AlB₂N₃ in Imm2 (under 10 GPa pressure) was studied in PET-OMAD-S (machine-learned potential), where its volume equals 7.0 Å³/atom.
ScAl₄P₅ in I4̄ was studied in LDA, where its volume equals 21.1 Å³/atom.
Within LDA, ordered SrGa₀.₅Al₃.₅ in P4̄m2 is found to have a volume of 21.1 Å³/atom.
Within PBEsol, ordered Mg₀.₅Cd₀.₅O in R3m (+1.2% equibiaxial strain in (0001)) is found to have a volume of 14.2 Å³/atom.
TiCuAl₅ in P4/mmm was studied in OFR2, where its volume equals 15.5 Å³/atom.
FeIr3 in P2/m was studied in SevenNet-l3i5 (machine-learned potential), where its volume equals 13.8 Å³/atom.
Within PET-OMAD-S (machine-learned potential), ordered HgS₀.₄Te₀.₆ in I4̄m2 is found to have a volume of 30.6 Å³/atom.
Within AM05, Li2PbGeSe2S2 in Fmm2 is found to have a volume of 21.9 Å³/atom.
Within r2SCAN, BeCd₃Se₄ in P4̄3m is found to have a volume of 25.4 Å³/atom.
NbO-type WN (+2% equibiaxial strain in (001)) was studied in PBEsol, where its volume equals 11.8 Å³/atom. Experimentally, unstrained WN (P-6m2) has a volume of 10.23 Å³/atom (diffraction).
MoVFeAl in P4mm was studied in r2SCAN (remark: doubtful), where its volume equals 14.0 Å³/atom.
CdZnPb2Sb4 in I-4 was studied in PBEsol, where its volume equals 34.0 Å³/atom.
CsScS₂O₈ in P3̄m1 was studied in r2SCAN+D3(BJ)-ATM, where its volume equals 16.9 Å³/atom.
CsCuC₂ in P4/mmm was studied in rev-vdW-DF2, where its volume equals 28.3 Å³/atom.
BaMo₂O₄ in Imma was studied in PBEsol, where its volume equals 13.5 Å³/atom.
Within LDA, ordered CdS₀.₂₅Se₀.₇₅ in Pm (+1.6% equibiaxial strain in (001)) is found to have a volume of 26.8 Å³/atom.
PdSeO₃ in P2₁/m (-1.6% equibiaxial strain in (001)) was studied in r2SCAN+rVV10, where its volume equals 14.8 Å³/atom. Experiment gives unstrained PdSeO3 (P21/m) a volume of 15.14 Å³/atom (193 K, diffraction).
Within r2SCAN+rVV10, Hf₃Te₅Se in R3 is found to have a volume of 30.1 Å³/atom.
Ge₃Si₂C in P3m1 (-1% equibiaxial strain in (101̄0)) was studied in LDA, where its volume equals 17.5 Å³/atom.
Within r2SCAN, ordered NbAs₀.₁₂₅P₀.₈₇₅ in Cmm2 is found to have a volume of 16.2 Å³/atom.
Cu₂ZrTe₃ in C2/m (under 2 GPa pressure) was studied in HSEsol, where its volume equals 23.5 Å³/atom.
Within PET-OMAD-S (machine-learned potential), ordered In₀.₅Ga₁.₅AsN in Pm is found to have a volume of 17.4 Å³/atom.
Within r2SCANh, MgBeHg₂Te₄ in I4̄2m is found to have a volume of 31.1 Å³/atom.
Within PBEsol, wurtzite CdTe (under 4 GPa pressure) is found to have a volume of 31.6 Å³/atom. As measured, CdTe (F-43m) at ambient pressure has a volume of 34.01 Å³/atom (diffraction).